{"compound": "tetragonal Pb3CdSe4", "space_group": "I4/mmm, tetragonal", "method": "GFN1-xTB (tight binding)", "K_0 [GPa]": 79}
{"compound": "tetragonal Sc2TeSe", "space_group": "P4/mmm, tetragonal", "method": "DFT-PBEsol", "K_0 [GPa]": 79}
{"compound": "CaAl2S4", "space_group": "I422", "method": "MACE-MPA-0 (machine-learned potential)", "K_0 [GPa]": 39}
{"compound": "orthorhombic Fe2B3", "space_group": "Cmcm, orthorhombic", "method": "DFT-r2SCAN", "K_0 [GPa]": 180}
{"compound": "tetragonal Ba4Mg3Cd", "space_group": "P4/mmm, tetragonal", "method": "PET-OMAD-S (machine-learned potential)", "K_0 [GPa]": 18}
{"compound": "tetragonal LiGaSe2", "space_group": "P-4m2, tetragonal", "method": "PBEsol+D3(BJ)", "K_0 [GPa]": 46}
{"compound": "rhombohedral KGdSSe", "space_group": "R3m, rhombohedral", "method": "DFT-r2SCAN", "K_0 [GPa]": 41}
{"compound": "HfZrVS6", "space_group": "Cm", "system": "spins ferromagnetic", "method": "rVV10", "K_0 [GPa]": 39}
{"compound": "tetragonal AgAuZnSiTe4", "space_group": "I-4, tetragonal", "method": "PET-MAD-S 1.6 (machine-learned potential)", "K_0 [GPa]": 50}
{"compound": "tetragonal Na5CuO2Te", "space_group": "P4/mmm, tetragonal", "method": "DFT-PBEsol", "K_0 [GPa]": 35}
{"compound": "Ti2W5", "space_group": "Fmmm", "method": "EAM (force field)", "K_0 [GPa]": 223}
{"compound": "hexagonal Zr2Sn", "space_group": "P63/mmc, hexagonal", "system": "lattice fixed to that of Ti2Sn", "method": "DFT-HSE06", "K_0 [GPa]": 241}
{"compound": "cubic Ti", "space_group": "Fd-3m, cubic", "method": "SevenNet-l3i5 (machine-learned potential)", "K_0 [GPa]": 75, "experiment": "Ti (α, P63/mmc): bulk modulus = 108.4 GPa"}
{"compound": "KInI3", "space_group": "R3", "method": "PET-MAD-S 1.6+D3(BJ) (machine-learned potential)", "K_0 [GPa]": 15}
{"compound": "Sc4GaC2Pb", "space_group": "P-6m2", "method": "PET-OMAD-S (machine-learned potential)", "K_0 [GPa]": 81}
{"compound": "Au3Ni4In2", "space_group": "C2/m", "method": "DFT-PBEsol", "K_0 [GPa]": 168}
{"compound": "chalcopyrite AgInTe2", "method": "DFT-PBEsol", "K_0 [GPa]": 45, "experiment": "bulk modulus = 34.01 GPa (powder)"}
{"compound": "monoclinic AuRuNiSi3", "space_group": "Pm, monoclinic", "method": "MACE-MPA-0 (machine-learned potential)", "K_0 [GPa]": 143}
{"compound": "Ag3Cu", "space_group": "Pmmn", "method": "DFT-r2SCAN", "K_0 [GPa]": 112}
{"compound": "orthorhombic AlO", "space_group": "Imm2, orthorhombic", "method": "DFT-r2SCAN", "K_0 [GPa]": 114}
{"compound": "trigonal GaB2P2Sb", "space_group": "P3m1, trigonal", "method": "PET-OMAD-S (machine-learned potential)", "K_0 [GPa]": 106}
{"compound": "quaternary Heusler MnRhCoSn", "space_group": "F-43m", "method": "DFT-PBEsol", "K_0 [GPa]": 192}
{"compound": "HfAlGa2", "space_group": "P4/mmm", "method": "MACE-MPA-0 (machine-learned potential)", "K_0 [GPa]": 110}
{"compound": "monoclinic YAg5", "space_group": "C2/m, monoclinic", "system": "lattice fixed to that of ScAg5", "method": "DFT-r2SCAN", "K_0 [GPa]": 121}
{"compound": "orthorhombic Ag2CdGeS2Se2", "space_group": "Fmm2, orthorhombic", "method": "DFT-PBEsol", "K_0 [GPa]": 61}
{"compound": "ScRuAl5", "space_group": "P4/mmm", "method": "DFT-HSE06", "K_0 [GPa]": 108}
{"compound": "tetragonal Fe4CoNi3", "space_group": "P4mm, tetragonal", "method": "MEAM (force field)", "K_0 [GPa]": 181}
{"compound": "tetragonal WFeNi6", "space_group": "P4/mmm, tetragonal", "method": "PET-OMat-S (machine-learned potential)", "K_0 [GPa]": 211}
{"compound": "cubic In2Ge2S7", "space_group": "Fd-3m, cubic", "method": "SevenNet-0 (machine-learned potential)", "K_0 [GPa]": 85}
{"compound": "tetragonal Ba2ZrSnO6", "space_group": "P4/mmm, tetragonal", "method": "PET-MAD-S 1.6+D3(BJ) (machine-learned potential)", "K_0 [GPa]": 156}
{"compound": "tetragonal HfRhPdZn", "space_group": "I-4m2, tetragonal", "method": "PET-OMat-S (machine-learned potential)", "K_0 [GPa]": 167}
{"compound": "monoclinic NbCo2", "space_group": "C2/m, monoclinic", "method": "DFT-r2SCAN", "remark": "doubtful: it relaxed to a cell whose proportions differ from the given one's by over 8%", "K_0 [GPa]": 190}